monoclinic Ba2YAg5S6 (barium yttrium silver sulfide) (No. 12) | DFT-PBEsol | a: 13.70 Å | lattice parameter b: 4.134 Å | lattice parameter c: 10.96 Å | volumetric mass density: 5.874 g/cm^3 | mean NN distance: 2.593 Å | lattice angle β of the conventional cell: 94.28 deg; vs experimental value: a = 14.02, b = 4.18, c = 11.28 Å (295 K, Weissenberg X-ray photography, on the paper's own axes)
rhombohedral Ca2BiI (calcium bismuth iodide) (No. 166) | DFT-PBEsol (remark: doubtful) | mean clamped-ion dielectric constant: 7.899 | zero-frequency electronic refractive index (directional average): 2.811
hexagonal intermetallic ZrZnCu (No. 187) | DFT-PBEsol | ρλ figure of merit for c-axis transport: 5.367 10⁻¹⁶ Ω m²
orthorhombic Ag2CdGeS2Se2 (No. 42), at the lattice parameters of Ag2CdSnS2Se2 | SevenNet-l3i5 (machine-learned potential) | lowest zone-centre optic mode frequency (negative when imaginary): 34.60 cm^-1
orthorhombic intermetallic NbTaAl2 (No. 65) | DFT-HSE06 (remark: without LO-TO splitting) | maximum zone-center phonon frequency (no LO-TO splitting): 335 cm^-1
rhombohedral K3Ag3Sb2 (potassium silver antimonide) (No. 166) | DFT (LDA) | electron effective mass: 0.19 m₀
AgCu2I4 (I-4) | PET-OMat-S (machine-learned potential) | lowest zone-centre optic mode frequency (negative when imaginary): 37.66 cm^-1
trigonal Ga3N2As (No. 156) | DFT-r2SCAN | atomic volume: 15 Å³/atom
HfNbCN (I41md) | BLYP (remark: doubtful: it includes the strain energy of another functional's geometry) | formation energy from the elements: -1.2 eV per atom
trigonal HgZnSSe (No. 156) | ωB97X | computed min. direct gap: 4.991 eV
tetragonal Ga4BAs5 (No. 119) | GFN1-xTB (tight binding) | atomic volume: 22 Å³/atom
cubic intermetallic AuSnBi (No. 216) | OFR2 | formation energy from the elements: 0.0 eV per atom